First-principles data

- GaAsO4 [No. 14]: r2SCAN+rVV10 average volume per atom 11.8 Å^3/atom; vs lab value: GaAsO4 (P3121): volume 13.61 Å³/atom (173 K, diffraction)
- MgAl2O4 [No. 91]: r2SCAN+U average volume per atom 9.3 Å^3/atom; vs lab value: MgAl2O4 (Fd-3m): volume 9.45 Å³/atom (diffraction)
- LaCuSb2(103) surface [No. 139]: r2SCAN specific surface energy 0.84 J/m^2
- La2O2Te [No. 139]: BEEF-vdW net magnetization 0.00 μB per atom
- TiTa3Si2(131) surface [No. 65]: PBEsol specific surface energy 2.73 J/m^2
- Bi25RuO40 [No. 146]: r2SCAN formation energy from the elements -1.23 eV/atom
- MgAl4SiAs6 [No. 113]: r2SCAN crystallographic density Dx 3.67 g/cc, energy relative to competing phases 12 meV atom⁻¹, energy of cohesion 3.71 eV/atom
- FeNiPt [No. 62]: r2SCAN bulk modulus K 215 GPa
- Hf16Ti7IrO47F [No. 38]: r2SCANh formation energy from the elements -3.54 eV/atom
- C49O [No. 160]: HSE06 crystallographic density Dx 3.57 g/cc, energy relative to competing phases 224 meV atom⁻¹
- NiTi2Mo14S31 [P1], (001) surface: r2SCAN (remark: on the NiS15 side of (001), O next to Ni, H to S) r2SCAN E_act for surface dissociation of H2O (gas-phase initial state) 0.26 eV, energy barrier for H2O dissociation from the molecularly adsorbed state (r²SCAN) 1.29 eV, transition-state energy ETS for dissociative adsorption of H2O (r²SCAN) 0.26 eV, adsorption energy ΔE_ads of H2O dissociated into neighboring fragments, calculated with r2SCAN 0.19 eV
- DyUO4 [No. 227]: r2SCAN (remark: 4f moments left out) net magnetization 0.17 μB per atom
- Eu2Mo3O12 [No. 15], neutral O vacancy (VO), μ_O at the O-rich limit: r2SCAN ΔEf -0.69 eV
- Sc3Rh2Au2(107) surface [No. 139]: r2SCAN electron work function 4.05 eV
- LiCa2Cl5 [No. 2]: r2SCAN+rVV10 computed smallest direct gap 5.88 eV
- NaInSe2 [I41/amd]: r2SCAN+rVV10 formation energy from the elements -0.96 eV/atom
- Ag2InTe3 [No. 44]: r2SCAN shear modulus of elasticity 9 GPa, elastic modulus (E) 26 GPa
- NaTaTe2(10-11) surface [No. 194]: r2SCAN+rVV10 specific surface energy 0.61 J/m^2
- Mn5SiB2 [No. 140], double counting: fixed, kelvin: 600: r2SCAN+DMFT at 600 K with a fixed double counting, paramagnetic DMFT gap in the paramagnetic phase 0.0 eV, DMFT long-time local moment along one axis in the paramagnetic state, maximum over sites 1.28 μ_B; vs lab value: Mn5SiB2 (I4/mcm): band gap 0 eV (metallic, no gap)
- NaPd3O4 [No. 47]: r2SCAN crystallographic density Dx 7.15 g/cc, energy relative to competing phases 12 meV atom⁻¹, energy of cohesion 3.97 eV/atom, DOS(EF) 0.24 per eV per atom
- Al2TaMo2N6 [No. 63]: r2SCAN average volume per atom 9.9 Å^3/atom
- Ir6InSn2B3 [No. 189]: r2SCAN net magnetization 0.00 μB per atom
- Ca9YCu8O16Cl4 [No. 65]: r2SCAN+rVV10 shear modulus of elasticity 59 GPa, elastic modulus (E) 148 GPa
- Cd4(OH)S3Cl [No. 11]: G0W0 from r2SCAN computed QP gap at the G0W0 level 2.73 eV